Calculated properties

Crystal	Symmetry	Case	Functional	Remark	Result	experiment
MgAu3	Cmmm	-	DFT-PBE	doubtful	density of states N(E) averaged over approximately EF ± 0.2 eV 0.346 states/eV per atom; ⟨vF⟩ 9.420 10⁵ m/s	-
La2RuAlO6	P4/mmm	-	PET-OMat-S (machine-learned potential)	-	average volume per atom 11.8 Å³ per atom	-
InScN2	P3m1	-1% biaxial strain in the (0001) plane	DFT-PBE	-	conduction-band effective mass 0.22 m_0	-
ZrTi2N2O	I4mm	+1.5% biaxial strain in the (100) plane	DFT-PBEsol	-	c 13.14 Å; crystallographic density Dx 6.090 g/cm^3; mean nearest-neighbour distance 2.114 Å; minimum first-shell coordination distance d_min of O 2.161 Å; distance from oxygen to the furthest atom in its first coordination sphere 2.315 Å; perpendicular strain ε⊥ along the (100) normal -1.213 %	-
LiNbO2 (lithium niobite)	P63/mmc	-3.6% strain applied along the [0001] axis	DFT (LDA)	-	hole eff. mass (directional harmonic avg.) 0.567 m_0	-
Nb4AlC3 MAX phase	-	at 8 gigapascals	DFT-PBE	-	density of states N(E) averaged over approximately EF ± 0.4 eV 0.292 states/eV per atom	-
Si3C2Ge	Imm2	biaxially strained by -3% in the (001) plane	MS2	-	calculated band gap 0.00 eV	-
PbMg2SeTe2	Imm2	-	DFT (r2SCAN)	-	lattice parameter a 4.497 Å; unit-cell parameter b 4.714 Å; c 20.01 Å; crystallographic density Dx 4.618 g/cm^3; mean nearest-neighbour distance 2.761 Å	-
C15 KBi2	-	-	DFT-PBE	-	average volume per atom 37.1 Å³ per atom	-
Al3GaSb4	P-43m	-1% biaxial strain in the (001) plane	DFT-PBE	-	average volume per atom 30.1 Å³ per atom	-
Sc2O3	C2/m	-	DFT-PBEsol	-	crystallographic density Dx 3.862 g/cm^3; mean nearest-neighbour distance 2.024 Å; lattice parameter a 11.78 Å; unit-cell parameter b 3.137 Å; c 6.720 Å; conventional unit-cell parameter β 107.3 °	Sc2O3 (Ia-3): density 3.86 g/cm³ (calculated theoretical (pore-free) density)
SnSi2O6	C2	-1.2% biaxial strain in the (100) plane	DFT-PBEsol	doubtful	hole eff. mass (directional harmonic avg.) 2.857 m_0	-
Mo2CoS4	C2/m	biaxially strained by +1% in the (001) plane	DFT-PBEsol	-	lattice parameter a 12.28 Å; unit-cell parameter b 3.191 Å; c 5.815 Å; crystallographic density Dx 6.099 g/cm^3; mean nearest-neighbour distance 2.304 Å; minimum first-shell coordination distance d_min of S 2.260 Å	Mo2CoS4 (C2/m): a = 13.091, b = 3.277, c = 5.897 Å (diffraction, on the paper's own axes)
BaAl4	I4/mmm	+4.5% equibiaxial strain in (001), other strain components zero	DFT (LDA)	-	mean nearest-neighbour distance 2.893 Å; minimum first-shell coordination distance d_min of Ba 3.572 Å; distance from barium to the furthest atom in its first coordination sphere 3.645 Å	-
PbSi4CGe4	R3m	-	DFT (r2SCAN)	-	calculated band gap 0.00 eV	-
wurtzite AlAs	P63mc	on the lattice of GaAs	DFT-PBEsol	-	c33 151.5 GPa; c44 30.70 GPa; ν_VRH 0.285; longitudinal sound velocity vl (polycrystalline) 5.821 km s⁻¹; isotropic aggregate VS 3.192 km s⁻¹; Debye temperature ΘD from the average sound velocity 374.4 K	unstrained AlAs (F-43m): longitudinal speed of sound 5.7 km/s (approximate, derived from GaAs/AlAs superlattice line frequencies with elastic model, along growth axis, Raman folded acoustic phonons); unstrained AlAs (sphalerite, F-43m): Debye temperature 417 K; unstrained AlAs (zincblende, F-43m): Poisson's ratio 0.3
CuF2	P42/mnm	-2.4% biaxial strain in the (001) plane	DFT-PBEsol	-	perpendicular strain ε⊥ along the (001) normal 2.969 %	-
VCr2Ta3C6	P3	-	DFT-PBE	-	lattice parameter a 5.114 Å; c 5.721 Å; crystallographic density Dx 9.864 g/cm^3; mean nearest-neighbour distance 2.022 Å	-
rock-salt potassium chloride	-	-	PBE+D3(BJ)	-	ε(0) 4.9	static permittivity 4.68 (temperature doubtful, printed as about 20 K)
WMo	R-3m	at 6 gigapascals	DFT (r2SCAN)	-	density of states N(E) averaged over approximately EF ± 0.2 eV 0.688 states/eV per atom; ⟨vF⟩ 7.252 10⁵ m/s	-
CoNi6Al	P4/mmm	at the lattice parameters of TiNi6Al	DFT-PBE	-	net magnetic moment μ 0.59 μB per atom	-
antiperovskite Fe3RhN	Pm-3m	-	revTPSS	-	net magnetic moment μ 1.78 μB per atom	net moment 1.66 μB/atom (from the saturation magnetisation)
NiPtO4	-	2D form, +1% in-plane biaxial strain	DFT-PBEsol	-	CBM depth below vacuum 6.69 eV	-
B20 cobalt monogermanide	P213	-	DFT (LDA)	-	average volume per atom 11.6 Å³ per atom	-
LiOH	P4/nmm	-1.6% uniaxial strain along [110]	r²SCAN+D3(BJ)	-	strain energy 0.563 meV/atom; uniaxial tensile stress (negative in compression) -1.353 GPa	-
Hf3Ti2Ge3	P63/mcm	-	DFT-PBEsol	-	calculated band gap 0.00 eV	-
KO4Cl	F-43m	at 4.5 GPa	DFT-PBE	-	average volume per atom 15.5 Å³ per atom	KO4Cl (F-43m) at ambient pressure: volume 17.37 Å³/atom (diffraction)
RbZn2AsS	I-4m2	-	DFT-PBE	doubtful: the cell is unstable against strain in DFT	c11 65.45 GPa; c12 25.52 GPa; c13 13.76 GPa; c33 88.82 GPa; c44 -1.08 GPa	-
Sr2TiTaO6	P4/mmm	-	MACE-MPA-0 (machine-learned potential)	-	average volume per atom 12.9 Å³ per atom	-
MnSnBi	Fmmm	biaxially strained by -1.5% in the (010) plane	MACE-MPA-0 (machine-learned potential)	-	strain energy 3.414 meV/atom; mean biaxial stress (tension positive) -1.679 GPa	-
VWSe2Te2	P3m1	-	PBE+D3(BJ)	-	average volume per atom 21.7 Å³ per atom	-
LiScAs2O7	C2	-2.4% uniaxial strain along [100]	DFT-PBEsol	-	strain energy 2.313 meV/atom; uniaxial tensile stress (negative in compression) -2.221 GPa	-